{"formula": "ordered Hf0.5Ti0.5NiSn", "sg": "P-4m2", "xc": "PET-OMAD-S (machine-learned potential)", "cell volume per atom [Å^3/atom]": 17.6}
{"formula": "D022 Al3Ta", "case": "-3.6% biaxial strain in the (110) plane", "xc": "GGA-PBEsol", "remark": "doubtful", "room-temperature resistivity [micro-ohm cm]": 21.6, "experimental value": "unstrained Al3Ta (I4/mmm): resistivity = 141.9 μΩ cm"}
{"formula": "LaSn2Pb", "sg": "P4/mmm", "xc": "GGA-PBEsol", "calculated density [g/cm^3]": 8.846, "mean nearest-neighbour (NN) spacing [Å]": 3.382, "unit cell dimension a [Å]": 4.783, "c [Å]": 4.789, "average distance from Pb to its 12 nearest neighbors [Å]": 3.383, "average distance from Sn to its 12 nearest neighbors [Å]": 3.383}
{"formula": "ordered Hf0.5Zr0.5C", "sg": "I41/amd", "xc": "GGA-PBEsol", "density of states N(E) averaged over approximately E_F ± 0.2 eV [states/eV per atom]": 0.143}
{"formula": "O3-RhNaO2", "xc": "GGA-PBEsol", "unit cell dimension a [Å]": 3.122, "c [Å]": 15.23, "calculated density [g/cm^3]": 6.118, "mean nearest-neighbour (NN) spacing [Å]": 2.138, "average distance from Na to its 6 nearest neighbors [Å]": 2.372, "experimental value": "a = 3.097, c = 15.527 Å (diffraction)"}
{"formula": "Al2ScN3", "sg": "P3m1", "xc": "PBE+D2", "m_h* (harmonic average over directions) [m_0]": 1.788}
{"formula": "rock salt MgO", "case": "+3.38% shear strain between [001] and [110]", "xc": "GGA-PBEsol", "polycrystalline longitudinal sound velocity [km s⁻¹]": 9.519, "transverse elastic wave velocity in the polycrystal [km s⁻¹]": 5.905, "Debye characteristic temperature from elastic data [K]": 919.5, "experimental value": "unstrained MgO (Fm-3m): transverse speed of sound = 6.03 km/s; unstrained MgO (periclase, Fm-3m): longitudinal speed of sound = 9.692 km/s (single crystal, 298 K, isotropic average from single-crystal data), Debye temperature = 936 K (298 K, from elastic constants, from room-temperature elastic moduli)"}
{"formula": "L12 Ir3Nb", "xc": "GGA-PBEsol", "calculated density [g/cm^3]": 19.03, "mean nearest-neighbour (NN) spacing [Å]": 2.744, "unit cell dimension a [Å]": 3.880, "mean distance d_avg of the 12 nearest atoms from the Nb site [Å]": 2.744, "experimental value": "density = 18.8 g/cm³ (L12), a = 3.893 Å (diffraction)"}
{"formula": "CsCl-type RuSc", "case": "+0.5% biaxial strain in the (001) plane", "xc": "PET-MAD-S 1.6 (machine-learned potential)", "cell volume per atom [Å^3/atom]": 16.4, "experimental value": "unstrained RuSc (Pm-3m): volume = 16.43 Å³/atom (diffraction)"}
{"formula": "RuWTiC", "sg": "P63mc", "xc": "GGA-PBEsol", "remark": "without LO-TO splitting", "ω_max(Γ) [cm^-1]": 691}
{"formula": "AgCo2Mo", "sg": "P4/mmm", "xc": "LDA", "formation enthalpy [eV per atom]": 0.36}
{"formula": "Ru3Mo", "sg": "P-6m2", "xc": "r²SCAN", "basal-plane resistivity due to electron-phonon scattering at 300 K [micro-ohm cm]": 16.21, "phonon-limited electrical resistivity ρ_c at 300 K [micro-ohm cm]": 22.85, "λ": 0.817, "conduction-electron mean free path at 300 K [nm]": 4.023}
{"formula": "LiAlGe", "sg": "P4/nmm", "xc": "WC", "cell volume per atom [Å^3/atom]": 18.2, "experimental value": "LiAlGe (F-43m): volume = 17.81 Å³/atom (293 K, diffraction)"}
{"formula": "cubic NbC", "xc": "GGA-PBE", "remark": "doubtful", "density of states N(E) averaged over approximately E_F ± 0.4 eV [states/eV per atom]": 0.370}
{"formula": "LiMgN", "sg": "F-43m", "xc": "MS2", "calculated minimum direct energy gap [eV]": 2.726, "experimental value": "LiMgN (alloy, Fm-3m): band gap = 3.2 eV (photoacoustic spectroscopy)"}
{"formula": "InGaN2", "sg": "R3m", "case": "+1.5% uniaxial strain along [0001]", "xc": "GGA-PBEsol", "G_Hill [GPa]": 70.72, "Hill Young's modulus E_H [GPa]": 183.2, "elastic tensor component C11 [GPa]": 259.4, "elastic tensor component C12 [GPa]": 97.42, "elastic tensor component C13 [GPa]": 79.50, "elastic tensor component C33 [GPa]": 315.2}
{"formula": "ordered Cd0.5Zn0.5Te", "sg": "P-4m2", "xc": "PET-OMAD-S (machine-learned potential)", "cell volume per atom [Å^3/atom]": 31.0}
{"formula": "CuAu I", "xc": "LDA", "density of states N(E) averaged over approximately E_F ± 0.2 eV [states/eV per atom]": 0.294, "average electron speed at the Fermi level [10⁵ m/s]": 9.537}
{"formula": "NiAl5", "sg": "P4/mmm", "xc": "EAM (force field)", "elastic tensor component C44 [GPa]": 35.95, "Poisson's ratio (Voigt–Reuss–Hill average)": 0.331, "polycrystalline longitudinal sound velocity [km s⁻¹]": 5.987, "transverse elastic wave velocity in the polycrystal [km s⁻¹]": 3.011, "Debye characteristic temperature from elastic data [K]": 400.7}
{"formula": "bcc V", "case": "+1% biaxial strain in the (001) plane, other dimensions held", "xc": "r²SCAN", "density of states N(E) averaged over approximately E_F ± 0.2 eV [states/eV per atom]": 1.700, "average electron speed at the Fermi level [10⁵ m/s]": 4.044, "polarization-averaged intraband plasma energy [eV]": 8.020, "bare in-plane plasma frequency ω_p,ab [eV]": 7.994, "unscreened plasma frequency along c [eV]": 8.072, "ρ × λ (directional average) [10⁻¹⁶ Ω m²]": 3.612, "experimental value": "unstrained V (Im-3m): plasma energy = 5.16 eV (Drude fit by eye to infrared optical constants), plasma energy = 4.9 eV (295 K, Drude fit), plasma energy = 4.92 eV (from infrared Drude fit, optical)"}
{"formula": "PdHfSi", "sg": "F-43m", "xc": "LDA", "calculated minimum direct energy gap [eV]": 1.429}
{"formula": "GaScYN3", "sg": "P3m1", "case": "-2.25% biaxial strain in the (0001) plane, other dimensions held", "xc": "mBJ", "calculated band gap [eV]": 1.67}
{"formula": "rock salt CaO", "xc": "GGA-PBEsol", "CBM effective mass [m_0]": 0.55, "experimental value": "CaO (phase not stated): electron mass = 0.68 m_e (700 to 800 K, polaron, Hall mobility)"}
{"formula": "Al2SrGe2", "sg": "P-3m1", "xc": "RPBE", "density of states N(E) averaged over approximately E_F ± 0.2 eV [states/eV per atom]": 0.112}